Computed values

half-Heusler ScPdSb (space group F$\bar{4}$3m, #216) was studied in SevenNet-0 (machine-learned potential), where its volume equals 21.5 A^3/atom.
the nickel cobalt silicide NiCoSi$_4$ (space group R$\bar{3}$m, #166) was studied in PBE, where its electronic DOS in a window of about ±0.4 eV centered on the Fermi energy equals 0.203 states/eV per atom.
Within HSE06@PBE, the (11-20) surface of GaAl2As2P (space group P3m1) (7.9 Å film) is found to have a calculated electronic band gap of 1.88 eV.
Within r2SCAN, a Bi$_\text{Si}$ center (site 1 of 3) in Si$_4$GeSn$_3$ (space group P2, #3) (25% Bi-doped) is found to have an electronic DOS in a window of about ±0.4 eV centered on the Fermi energy of 0.175 states/eV per atom.
Within PBEsol, a neutral Si-on-Ni antisite (next to 2 Co, 4 Ge, 2 Ni and 2 Si) in CoNi3SiGe3 (space group Pm) (32-atom cell, from the pure elements) is found to have an E$_f$ of 2.14 eV.
Within r2SCAN, vacancy-ordered double perovskite Rb$_2$WCl$_6$ is found to have an a of 9.971 Å. In experiments on it, a = 10 Å (K2PtCl6 type, X-ray powder diffraction).
MgZn3Si4N8 (space group P1) was studied in PBEsol, where its directionally averaged hole effective mass (harmonic mean) equals 1.149 m0 and its mixing enthalpy with respect to Pna21 MgSiN$_2$ and Pna21 ZnSiN$_2$ equals -0.778 meV atom⁻¹.
Within HSE06@PBE, a (010) slab of SiO$_2$ (space group Pna2$_1$, #33) (t$_{film}$ = 14.1 Å) is found to have a VBM depth below vacuum of 9.41 eV. Experiment gives SiO2 (amorphous) an ionisation energy of 9.4 eV.
Within r2SCAN, a (100) slab of palladium platinum cobalt oxide Pd$_2$PtCo$_3$O$_6$ (space group C2/m, #12) (t$_{film}$ = 19.0 Å) is found to have a workfunction of 5.43 eV.
A (100) slab of Ga$_2$PAs (space group P$\bar{4}$m2, #115) (t$_{film}$ = 9.8 Å) was studied in PBEsol, where its nearest-neighbor distance averaged over all atoms equals 2.374 Å, its film thickness measured between the outermost atomic centers equals 8.432 Å and its shortest interatomic distance equals 2.322 Å.
Within PBE, In$_2$Ga$_4$ScAlO$_{12}$ (space group P1, #1) is found to have a CBM effective mass of 0.26 m0.
A (11$\bar{2}$0) slab of TiNbCN (space group R3m, #160) (t$_{film}$ = 4.6 Å) was studied in PBE, where its workfunction equals 3.80 eV.
LaSiGeTaO$_8$ (space group I$\bar{4}$m2, #119) was studied in PBE, where its mixing enthalpy with respect to I$\bar{4}$m2 LaSi$_2$TaO$_8$ and I$\bar{4}$m2 LaGe$_2$TaO$_8$ equals 13.85 meV atom⁻¹, its polycrystalline shear modulus in the Voigt-Reuss-Hill approximation equals 40.37 GPa, its isotropic Young's modulus in the Voigt–Reuss–Hill (VRH) scheme equals 111.6 GPa, its single-crystal elastic constant C11 equals 270.0 GPa, its single-crystal elastic constant C12 equals 51.06 GPa and its single-crystal elastic constant C13 equals 102.1 GPa.
A sheet of SnO2 (space group P63mc) (3 layers) was studied in rev-vdW-DF2 (remark: doubtful), where its VBM depth below vacuum equals 8.51 eV. Experimentally, SnO2 (P42/mnm) has an ionisation energy of 7.9 eV (valence band maximum relative to vacuum).
Within PBE, a neutral C$_\text{i}$ center in scandium tantalum carbide ScTaC$_2$ (space group R$\bar{3}$m, #166) (28-atom supercell, elemental reference states) is found to have an E$_f$ of 3.48 eV.
Within PBEsol, a neutral Nb$_\text{Li}$ center in trigonal LiNbO$_3$ (40-atom simulation cell) is found to have a total magnetization of the cell of 1.981 μ_B and a largest on-site spin moment of 0.772 μ_B.
A (110) slab of lithium gallium oxide LiGaO$_2$ (space group P4/mmm, #123) (t$_{film}$ = 4.2 Å) was studied in HSE06@PBE, where its EA equals 4.39 eV.
A neutral Sb vacancy in rock-salt LaSb (space group Fm-3m) (32-atom cell) was studied in PBE, where its electronic DOS in a window of about ±0.4 eV centered on the Fermi energy equals 0.330 states/eV per atom.
AgHF$_2$ (space group R$\bar{3}$m, #166) was studied in PBEsol, where its volume equals 13.8 A^3/atom.
A (001) slab of rock salt PbSe (space group Fm$\bar{3}$m, #225) (t$_{film}$ = 9.3 Å) was studied in revPBE (remark: doubtful: it includes the strain energy of another functional's geometry), where its surface energy γ equals 0.15 J m-2.
Zn$_4$SeS$_3$ (space group P$\bar{4}$3m, #215) was studied in PBEsol, where its ω$_{max}$(Γ) of the simulation cell equals 310.2 cm-1 and its mixing enthalpy with respect to F$\bar{4}$3m ZnSe and F$\bar{4}$3m ZnS equals 7.647 meV atom⁻¹.
Within PET-MAD-S 1.6 (machine-learned potential), a (001) slab of MnP-type IrSi (t$_{film}$ = 9.4 Å) is found to have a surface energy γ of 2.16 J m-2.
Within r2SCAN, a (110) slab of gadolinium sulfide GdS (space group Fm$\bar{3}$m, #225) (t$_{film}$ = 3.9 Å) (remark: not the ground state; doubtful) is found to have an electronic DOS in a window of about ±0.2 eV centered on the Fermi energy of 0.614 states/eV per atom and a spin polarization near E$_F$ of 47.87 %.
A (10$\bar{1}$0) slab of α-NiS (t$_{film}$ = 8.8 Å) was studied in LDA, where its electronic DOS in a window of about ±0.2 eV centered on the Fermi energy equals 0.702 states/eV per atom.
Within WC, Si3GeC2 (space group Pm) (remark: doubtful: it includes the strain energy of another functional's geometry) is found to have an E$_{form}$ of 0.31 eV/atom.
the gold cobalt arsenide AuCoAs$_2$ (space group P$\bar{3}$m1, #164) was studied in SevenNet-l3i5 (machine-learned potential), where its single-crystal elastic constant C11 equals 136.2 GPa, its single-crystal elastic constant C12 equals 106.8 GPa, its single-crystal elastic constant C13 equals 69.58 GPa, its single-crystal elastic constant C33 equals 248.6 GPa and its single-crystal elastic constant C44 equals -4.11 GPa.
A Si$_\text{Ga}$ center (site 3 of 3) in gallium aluminum oxide Ga$_3$AlO$_6$ (space group Cm, #8) (1 in every 9 substituted) was studied in PBEsol, where its calculated width of the largest electronic gap close to E$_F$ equals 2.577 eV and its calculated HOMO-LUMO gap equals 0.000 eV. In the lab, Al0.5Ga1.5O3 (alloy, monoclinic beta, C2/m) shows a band gap of 5.15 eV (film, XPS energy loss onset).
A (010) slab of intermetallic Mo$_3$Al (space group Immm, #71) (t$_{film}$ = 4.4 Å) was studied in EAM (force field), where its surface energy γ equals 1.62 J m-2.
A free-standing 2D crystal of TiSnS$_2$Se$_2$ (space group P2/m, #10) (1 ML) was studied in MS2, where its electronic DOS in a window of about ±0.2 eV centered on the Fermi energy equals 0.174 states/eV per atom.
Within EAM (force field), a (110) slab of Pd (space group Fm$\bar{3}$m, #225) (t$_{film}$ = 12.3 Å) is found to have a surface energy γ of 1.48 J m-2. In experiments on Pd (fcc, Fm-3m), the mean surface energy is 2.1 J/m².
A (110) slab of zinc blende GaP (space group F$\bar{4}$3m, #216) (t$_{film}$ = 7.7 Å) was studied in PBE, where its EA equals 4.08 eV. Measurements on it find an electron affinity of 3.74 eV ((110) face, photoemission ionisation energy less the band gap).
Within r2SCAN, Cd$_4$Se$_3$S (space group P$\bar{4}$3m, #215) is found to have a volume of 28.1 A^3/atom.